PET-OMat-S+D3(BJ) (machine-learned potential) predicts that ordered Mg₀.₂₅Zn₀.₇₅O (I4̄2m, #121) (biaxially strained by -3% in the (100) plane) (remark: without LO-TO splitting) has a highest optical phonon frequency at Γ of 556 cm⁻¹.
PET-OMat-S (machine-learned potential) predicts that CoFe₂Pd (I4/mmm, #139) has a bulk modulus B0 of 142 GPa.
DFT-PBEsol predicts that O₉Ru₂SnSr₃ (Cmmm, #65) has a magnetic moment per atom of 0.27 μB/atom.
DFT-PBE gives LaPbSn₂ (P4/mmm, #123) an E_f of -0.53 eV per atom.
DFT (LDA) predicts that Cd6S4SeTe (P3m1) has an E_f of -0.57 eV per atom.
DFT-PBE predicts that AlGa₂Sb₃ (Imm2, #44) (biaxially strained by +2.4% in the (001) plane) has a maximum first-shell Ga–neighbour separation r_max of 2.719 Å and a strain component in the direction normal to (001) of -2.110 %.
Measurements on unstrained GaN (P63mc) find a volume of 11.52 Å³/atom (diffraction). GFN1-xTB (tight binding) predicts that wurtzite GaN (P63mc) (+1.5% biaxial strain in the (0001) plane) has a mean atomic volume of 13.3 Å³/atom.
DFT-PBEsol predicts that ZrNb7N8 (Pmmm) has a D_calc of 8.325 g/cm³, an average nearest-neighbor distance ⟨dNN⟩ of 2.184 Å, an a of 3.112 Å, a b of 6.226 Å, a c lattice constant of 8.788 Å and a mean distance between the zirconium site and the 6 closest atoms of 2.221 Å.
rev-vdW-DF2 predicts that GeTe₄Zr (Cmc2₁, #36) has an E_f of -0.52 eV per atom.
Measurements on Al3C3Sc (P63/mmc) find a volume of 11.68 Å³/atom (diffraction). DFT-r2SCAN gives Al₃C₃Sc (P6₃/mmc, #194) a mean atomic volume of 11.6 Å³/atom.
In experiments on ZrN (Fm-3m), a = 4.576 Å (cubic, combustion-synthesized powder) and the density is 7.3 g/cm³ (B1, X-ray). DFT-PBE gives rocksalt zirconium(III) nitride an a of 4.596 Å, a D_calc of 7.199 g/cm³, an average nearest-neighbor distance ⟨dNN⟩ of 2.298 Å, a minimum distance from Zr to its nearest neighbors of 2.298 Å and a maximum first-shell Zr–neighbour separation r_max of 2.298 Å.
DFT-PBE gives Ni₃Sb₂Sn₂ (C2/m, #12) a min. optical phonon freq. at Γ (imag. as negative) of 84.70 cm⁻¹.
DFT-PBEsol gives ordered Mg₀.₂₅Cd₀.₂₅Zn₀.₅S (P3m1, #156) (uniaxial strain ε = +3% along [0001]) a static dielectric constant κ of 8.9.
DFT-PBE predicts that Hf2TiSiO8 (Cmm2) has a calculated minimum vertical band gap of 2.101 eV.
DFT-PBE predicts that BrCsI₅RbSi (Imm2, #44) (remark: doubtful) has a reciprocal of the direction-averaged inverse hole effective mass of 0.904 m_0.
In experiments on AlAs (cubic, F-43m), the Debye temperature is 417 K (300 K). DFT (LDA) gives WZ aluminium arsenide a Debye temperature derived from elastic moduli of 381.2 K.
DFT-r2SCAN predicts that Ba2Bi2O5 (P21/c) (+1.2% biaxial strain in the (001) plane) has a mean atomic volume of 19.1 Å³/atom.
DFT-PBEsol predicts that TaMoC2 (P4/mmm) (+2% uniaxial strain along [110]) has an electronic density of states near the Fermi level (within about 0.2 eV) of 0.473 states/eV per atom.
MACE-MPA-0 (machine-learned potential) gives Ge₂InO₆Ta (P4/mmm, #123) a mean atomic volume of 13.8 Å³/atom.
When Cr (Im-3m) is measured, the volume is 11.99 Å³/atom (diffraction). DFT-r2SCAN predicts that elemental chromium (Cr) (Im3̄m, #229) has a mean atomic volume of 11.2 Å³/atom.
RPBE gives CrHfN₂ (P6̄m2, #187) a calculated energy band gap of 0.00 eV.
PET-OMat-S+D3(BJ) (machine-learned potential) gives GeN₄Si₂ (P2₁/m, #11) (uniaxial strain ε = +0.8% along [010]) a mean atomic volume of 11.1 Å³/atom.
DFT-PBEsol gives C₂TlV (R3m, #160) a reciprocal of the direction-averaged inverse hole effective mass of 0.586 m_0.
GW (G0W0 from PBE) gives ordered PbZr₀.₅Ti₀.₅O₃ (R3m, #160) a calculated energy band gap of 3.81 eV.
DFT-PBEsol predicts that AlAs₄GaIn₄Sb₂ (P3m1, #156) (uniaxial strain ε = -1.6% along [11̄00]) has an a of 4.279 Å, a c lattice constant of 21.17 Å, a D_calc of 5.376 g/cm³, an average nearest-neighbor distance ⟨dNN⟩ of 2.573 Å, a minimum distance from In to its nearest neighbors of 2.631 Å and a maximum first-shell In–neighbour separation r_max of 2.824 Å.
HSE06+D3(BJ) gives titanium orthosilicate (TiSiO₄) (P4₁22, #91) a calculated energy band gap of 5.23 eV.
PBE+U predicts that MnO₇Ta₂ (Cm, #8) has an E_f of -2.82 eV per atom.
PBE+U predicts that Co₄GaInO₇ (P6₃/mmc, #194) has an E_f of -1.61 eV per atom.
PET-OMat-S (machine-learned potential) predicts that GeSi5C5Sn (P3) has a bulk modulus B0 of 158 GPa.
DFT (LDA) predicts that Al₂InSb₃ (P3m1, #156) (remark: doubtful: it includes the strain energy of another functional's geometry) has an E_f of -0.10 eV per atom.
DFT-PBEsol predicts that Sc7AlN8 (C2/m) (+1.2% uniaxial strain along [100]) has a calculated energy band gap of 0.00 eV.
TPSS gives O₆RuSr₂Zr (I4/m, #87) a magnetic moment per atom of 0.20 μB/atom.